{"compound": "MoP", "space_group": "Cmcm, no. 63", "method": "PET-MAD-S 1.6 (machine-learned potential)", "volume [Å³/atom]": 13.8, "experiment": "MoP (P-6m2): volume = 14.35 Å³/atom (diffraction)"}
{"compound": "V3NbS4Se4", "space_group": "P-6m2, no. 187", "method": "PBE+D3(BJ)", "volume [Å³/atom]": 18.5}
{"compound": "LiPd2Tl", "space_group": "I4/mmm, no. 139", "method": "SevenNet-l3i5 (machine-learned potential)", "volume [Å³/atom]": 16.7}
{"compound": "CdCu2O3", "space_group": "P3m1", "system": "+1.6% biaxial strain in the (0001) plane", "method": "PBEsol", "volume [Å³/atom]": 12.8}
{"compound": "Sc2Nb2AuCu", "space_group": "Cm", "system": "-0.75% biaxial strain in the (001) plane", "method": "PBEsol", "volume [Å³/atom]": 17.6}
{"compound": "alpha-Zn3P2", "space_group": "P42/nmc", "system": "+1.5% biaxial strain in the (100) plane", "method": "PBEsol", "volume [Å³/atom]": 18.3, "experiment": "unstrained Zn3P2 (P42/nmc): volume = 18.59 Å³/atom (diffraction)"}
{"compound": "BSb", "space_group": "F-43m", "method": "MACE-MPA-0 (machine-learned potential)", "volume [Å³/atom]": 18.6}
{"compound": "Fe3Co2Ni", "space_group": "P4/mmm, no. 123", "method": "PET-OMat-S (machine-learned potential)", "volume [Å³/atom]": 11.5}
{"compound": "zinc-blende Si0.5Ge0.5", "method": "r2SCAN", "volume [Å³/atom]": 21.5}
{"compound": "La2YLuO6", "space_group": "Pm, no. 6", "system": "-2.4% uniaxial strain along [010]", "method": "SevenNet-0 (machine-learned potential)", "volume [Å³/atom]": 15.1}
{"compound": "Li2CaSiO4", "space_group": "I-42m, no. 121", "system": "at 2.5 GPa", "method": "PBEsol", "volume [Å³/atom]": 9.9, "experiment": "Li2CaSiO4 (I-42m) at ambient pressure: volume = 10.33 Å³/atom (diffraction)"}
{"compound": "ordered W0.5Mo0.5", "space_group": "R3, no. 146", "system": "-0.5% uniaxial strain along [1-100]", "method": "EAM (force field)", "volume [Å³/atom]": 16.5}